Ba2NCl (space group R-3m)
functional: vdW-DF2
hole mass (harmonic mean over directions): 2.430 m_e

triclinic CaGe2O5
functional: HSE06 hybrid DFT
lattice constant a: 5.457 Å
lattice constant b: 5.521 Å
lattice constant c: 6.902 Å
density: 4.817 g/cm³
mean distance to the nearest neighbour: 1.834 Å
longest distance from Ge to its first shell of neighbours: 1.952 Å
experimental value: c = 6.862 Å (powder X-ray diffraction, on the paper's own axes); CaGe2O5 (phase not stated): density 4.86 g/cm³

triiron tetraselenide (space group P63/m)
functional: r2SCAN meta-GGA
remark: doubtful: it includes the strain energy of another functional's geometry
formation energy: -0.11 eV per atom
experimental value: Fe3Se4 (C2/m): formation enthalpy -235 kJ/mol (give or take 0.044, at 298 K)

elemental fluorine (space group Cmce)
functional: DFT-LDA
volume: 10.8 Å³ per atom

carbon ditelluride (space group Cmce)
functional: rVV10
calculated smallest direct gap: 0.570 eV

W4IrPt3 (space group Fmm2)
functional: PET-OMat-S (machine-learned potential)
shear modulus (Hill average): 154.8 GPa
Young's modulus (Hill average): 394.5 GPa
Poisson's ratio (Hill average): 0.275
longitudinal speed of sound in a polycrystal: 4.949 km/s
transverse speed of sound in a polycrystal: 2.759 km/s
elastic Debye temperature: 367.2 K

CCl3F3Ge (space group C2/m)
functional: HSE06+D3(BJ)
remark: doubtful
hole mass (harmonic mean over directions): 4.592 m_e

RbAgC2 (space group P4/mmm)
functional: HSE06 hybrid DFT
lattice constant a: 4.556 Å
lattice constant c: 5.316 Å
density: 3.272 g/cm³
mean distance to the nearest neighbour: 1.949 Å

CaSn2Se3 (space group P-3m1)
functional: r2SCAN meta-GGA
remark: doubtful: two programs disagree under PBEsol
refractive index at 589 nm: 4.568

CaCdPH (space group P63mc), +1% biaxial strain in the (0001) plane
functional: DFT (PBEsol)
volume: 18.6 Å³ per atom

PtNi2Ga (space group I-4m2), at 2.5 GPa
functional: MACE-MPA-0 (machine-learned potential)
volume: 12.6 Å³ per atom

RhPd3 (space group Pmmn)
functional: HSE06 hybrid DFT
calculated band gap: 0.00 eV